{"formula": "Ru2CoNiAl4(100) slab", "sg": "#139", "case": "4.2 Å thick film", "xc": "r²SCAN", "computed electronic band gap [eV]": 0.00}
{"formula": "TiCoAl4", "case": "(010) film, about 10 Å thick (on the ordered crystal's own axes)", "xc": "GGA-PBEsol", "average DOS within approximately ±0.2 eV of the Fermi level [states/eV per atom]": 0.674}
{"formula": "Y2CrMoCSi2(010) slab", "sg": "#8", "case": "7.4 Å thick film", "xc": "r²SCAN", "mean distance to the closest neighbouring atom [angstrom]": 2.210, "geometric slab thickness excluding atomic radii [angstrom]": 5.905, "smallest interatomic separation [angstrom]": 1.827}
{"formula": "Sr2Au2Al", "sg": "#12", "case": "neutral Sr vacancy (V_Sr) (8-fold site), periodic cell with 30 atoms", "xc": "GGA-PBEsol", "average DOS within approximately ±0.4 eV of the Fermi level [states/eV per atom]": 0.611}
{"formula": "Cd4SSe3", "sg": "#156", "case": "Hg on the Cd site (Hg_Cd) (site 3 of 8), 1/24 substitution", "xc": "HSE", "computed largest eigenvalue gap in the neighborhood of the Fermi level [eV]": 1.478, "computed ε(lowest unoccupied) − ε(highest occupied) [eV]": 1.478}
{"formula": "Y3ScC2Se2", "sg": "P3m1", "case": "(11-20) surface, 7.3 Å film", "xc": "DFT-LDA", "electron affinity χ [eV]": 3.06}
{"formula": "VSn2Se6", "sg": "R-3", "case": "sheet, 2 layers", "xc": "optB88-vdW", "remark": "doubtful: the cells may differ in a second way, such as a distortion that only some of them made, so their differences needn't come from the stated change", "average DOS within approximately ±0.2 eV of the Fermi level [states/eV per atom]": 0.276}
{"formula": "MgO2", "sg": "Pa-3", "case": "In substituting for Mg, 6.25% In", "xc": "MS1", "total magnetic moment per cell [Bohr magnetons]": 1, "max. atomic spin moment m_s [Bohr magnetons]": 0.422}
{"formula": "CsH", "sg": "#194", "xc": "GGA-PBEsol", "cell volume per atom [Å3/atom]": 29.6, "experiment": "CsH (Fm-3m): volume 32.40 Å³/atom (diffraction)"}
{"formula": "YScInN3", "sg": "P2/m", "case": "O substituting for N (next to 3 In, 1 Sc and 2 Y), 1 in 12", "xc": "r²SCAN", "substitution energy [eV]": -2.54}
{"formula": "RbFeMo2O8(10-10) slab", "sg": "#147", "case": "4.9 Å thick film", "xc": "PBEsol+SOC", "remark": "not the ground state", "E_surf [J/m^2]": 0.33}
{"formula": "VRh3", "sg": "#221", "case": "Si on the Rh site (Si_Rh), 1/24 substitution", "xc": "r2SCAN+rVV10", "average DOS within approximately ±0.4 eV of the Fermi level [states/eV per atom]": 0.692}
{"formula": "V8O19Br", "sg": "#8", "xc": "GGA-PBEsol", "unit-cell parameter a [angstrom]": 10.64, "unit-cell edge length b [angstrom]": 7.116, "c-axis length [angstrom]": 11.26}
{"formula": "Hf5Ge3", "sg": "#193", "case": "In on the Ge site (In_Ge), 1/12 substitution", "xc": "r2SCAN-L", "remark": "doubtful: it includes the strain energy of another functional's geometry", "substitution energy [eV]": 1.58}
{"formula": "Y3AlO6", "sg": "#148", "case": "neutral native Y interstitial (Y_i), 40-atom supercell, elemental reference states", "xc": "PET-OMat-S (machine-learned potential)", "defect formation enthalpy ΔH_f [eV]": 4.85}
{"formula": "ScAgP2O7", "sg": "C2", "case": "Si substituting for P, 1 in 6", "xc": "GGA-PBEsol", "substitution energy [eV]": -0.13}
{"formula": "Rb2BaCd2SeS3", "sg": "#8", "xc": "HSE", "cell volume per atom [Å3/atom]": 32.7}
{"formula": "RaMnSbF", "sg": "#129", "xc": "HSE", "remark": "not the ground state", "magnetization M [μB per atom]": 1.24}
{"formula": "half-Heusler LiMgBi", "sg": "#216", "xc": "PBEsol+D3", "cell volume per atom [Å3/atom]": 25.0}
{"formula": "InGaS2Se", "sg": "#8", "case": "As on the S site (As_S) (next to 1 Ga and 2 In), 1/12 substitution", "xc": "r²SCAN", "unit-cell parameter a [angstrom]": 13.11, "unit-cell edge length b [angstrom]": 3.787, "c-axis length [angstrom]": 5.658, "average distance from the impurity site to the 3 nearest atoms [angstrom]": 2.501, "change in cell volume per atom [%]": 0.600}
{"formula": "BaSr(001) slab", "sg": "#141", "case": "9.6 Å thick film", "xc": "WC", "E_surf [J/m^2]": 0.65}
{"formula": "Na2Ti6O13", "sg": "#2", "case": "Ta on the Ti site (Ta_Ti) (site 2 of 3), 1/12 substitution", "xc": "OFR2", "total magnetic moment per cell [Bohr magnetons]": 1, "max. atomic spin moment m_s [Bohr magnetons]": 0.193}
{"formula": "FeSO4F", "sg": "#15", "xc": "GGA-PBEsol", "remark": "not the ground state", "max. atomic spin moment m_s [Bohr magnetons]": 3.982, "experiment": "ordered moment 4.32 μB (for Fe, 2 K, neutron powder diffraction)"}
{"formula": "SrMg2P2(11-20) slab", "sg": "#164", "case": "10.7 Å thick film", "xc": "r²SCAN", "E_surf [J/m^2]": 0.98}
{"formula": "Au8Ag3Al2(010) slab", "sg": "#65", "case": "14.9 Å thick film", "xc": "GGA-PBEsol", "work function φ [eV]": 4.33}
{"formula": "Zr2CoRuSi2", "sg": "#12", "xc": "GGA-PBEsol", "remark": "doubtful: it relaxed to a cell whose proportions differ from the given one's by over 8%", "computed electronic band gap [eV]": 0.00}
{"formula": "Y5Sc3", "sg": "#99", "case": "neutral Sc vacancy (V_Sc) (next to 6 Sc and 6 Y), periodic cell with 32 atoms", "xc": "r²SCAN", "average outward movement of the atoms coordinating the defect site [angstrom]": 0.008, "displacement d_max of the most displaced host atom [angstrom]": 0.394}
{"formula": "NiCu5Al2", "sg": "#70", "case": "Hg on the Al site (Hg_Al), 1/8 substitution", "xc": "r2SCAN+SOC", "remark": "doubtful: it includes the strain energy of another functional's geometry", "substitution energy [eV]": 1.57}
{"formula": "LaPt3B", "sg": "Pm", "case": "neutral Pt vacancy (12-fold site), 30-atom cell, from the pure elements", "xc": "PET-OMAD-S (machine-learned potential)", "defect formation enthalpy ΔH_f [eV]": 1.98}
{"formula": "Mg6PtAg2", "sg": "#164", "xc": "SevenNet-l3i5 (machine-learned potential)", "formation enthalpy [eV atom⁻¹]": -0.30}
{"formula": "ZrMnZn4", "sg": "#216", "case": "neutral Mn-on-Zn antisite defect (Mn_Zn), periodic cell with 24 atoms", "xc": "PBEsol+DMFT", "largest lasting magnetic moment of any d shell in the paramagnetic regime [Bohr magnetons]": 2.854, "max. instantaneous d moment [Bohr magnetons]": 3.162}
{"formula": "ZrTi3Mn2", "sg": "#123", "xc": "GGA-PBEsol", "elastic stiffness coefficient c33 [GPa]": 201.5, "elastic stiffness coefficient c44 [GPa]": 25.83, "Poisson's ratio from the Hill-averaged bulk and shear moduli": 0.366, "longitudinal wave velocity of the polycrystalline aggregate [km/s]": 5.622, "shear sound speed (polycrystalline) [km/s]": 2.586, "Debye temperature from elastic wave velocities [K]": 352.4}